First-principles data

When ZnBeSi2N4 (Pc) (no spin) is calculated with r²SCAN, the volume is 9.3 Å^3/atom.

When As1 B16 Pt15 (No. 8) is calculated with r²SCAN, the volume is 11.9 Å^3/atom.

When Cu9 O48 Ta16 (No. 69) is calculated with r²SCAN, the volume is 11.7 Å^3/atom.

When Cd31 Se32 V1 (No. 12) is calculated with r²SCAN, the volume is 22.9 Å^3/atom.

When TlCu7In8S16 (I-4) is calculated with r²SCANh, the volume is 22.2 Å^3/atom.

When Ag1 As2 Tb1 (No. 62) is calculated with r²SCAN+rVV10, the volume is 20.3 Å^3/atom.

When As4 Cd1 Sn2 Zn1 (No. 82) is calculated with r²SCAN, the volume is 26.8 Å^3/atom.

We ran r²SCAN+rVV10 on Tb3Dy2Se6 (C2/m) and found that its volume is 25.2 Å^3/atom.

When Mn1 O5 V2 (No. 63) is calculated with r²SCAN+U+rVV10, the volume is 11.3 Å^3/atom.

Measurements on Mg4Nb2O9 (P-3c1) find a volume of 10.79 Å³/atom (diffraction). We ran HSE on Mg4Nb2O9 (P-3c1) and found that its volume is 10.8 Å^3/atom.

When Hf7 O16 Ta1 (No. 1) is calculated with r²SCAN, the volume is 11.1 Å^3/atom.

We ran r²SCAN on MgAl(HPO4)(PO4)·2H2O (No. 4) and found that its volume is 9.9 Å^3/atom.

We ran r²SCAN on ordered Mg1.5Hg0.5Au (No. 123) and found that its volume is 18.5 Å^3/atom.

We ran r²SCAN+U on Mn1 Mo8 O32 Zr7 (No. 1) and found that its volume is 10.7 Å^3/atom.

When tetragonal W5Si3 is calculated with r²SCAN, the volume is 14.3 Å^3/atom.

We ran r²SCAN on Na2 Rh12 Sb7 (No. 174) and found that its volume is 17.9 Å^3/atom.

We ran r²SCAN+rVV10 on O6 Re1 Ta1 (No. 11) and found that its volume is 12.7 Å^3/atom.

When LiTl3O2 (C2/m) is calculated with r²SCAN, the volume is 22.4 Å^3/atom.

We ran HSE on Au2 Cd1 O4 Si1 (No. 82) and found that its volume is 13.7 Å^3/atom.

When B1 Cu3 F1 O4 (No. 14) is calculated with r²SCAN, the volume is 10.2 Å^3/atom.

In experiments on O5 Te2 (P21), the volume is 13.85 Å³/atom (diffraction). When O5 Te2 (No. 4) is calculated with r²SCAN+rVV10, the volume is 13.8 Å^3/atom.

When ordered GaSb0.5P0.5 (No. 115) is calculated with r²SCAN, the volume is 24.3 Å^3/atom.

We ran GGA-PBEsol on Al2 C3 Hf5 (No. 166) and found that its volume is 15.5 Å^3/atom.

We ran r²SCAN on Hf2 Mn12 P7 (No. 174) and found that its volume is 12.8 Å^3/atom.

In the lab, Mo2 O9 Zn3 (P21/m) shows a volume of 14.68 Å³/atom (diffraction). When Mo2 O9 Zn3 (No. 11) is calculated with r²SCAN, the volume is 14.6 Å^3/atom.

Measurements on Gd1 Ge1 Mn1 (Pnma) find a volume of 20.35 Å³/atom (diffraction). We ran r²SCAN on Gd1 Ge1 Mn1 (No. 129) and found that its volume is 20.5 Å^3/atom.

We ran r²SCAN+U on Bi1 Ni1 O5 V1 (No. 2) and found that its volume is 13.4 Å^3/atom.

In experiments on ZrRuSi (P-62m), the volume is 15.78 Å³/atom (diffraction). When ZrRuSi (P-62m) is calculated with r²SCAN, the volume is 15.9 Å^3/atom.

We ran r²SCAN on Ni4 Sb4 Ti3 (No. 121) and found that its volume is 18.2 Å^3/atom.

We ran r²SCAN+rVV10 on HfZn (Pm-3m) and found that its volume is 17.4 Å^3/atom.

When RbTaO3 (C2/m) is measured, the volume is 16.53 Å³/atom (diffraction). When monoclinic RbTaO3 (No. 12) is calculated with r²SCAN, the volume is 16.7 Å^3/atom.

We ran r²SCAN on N1 Ti2 Zn1 (No. 166) and found that its volume is 12.9 Å^3/atom.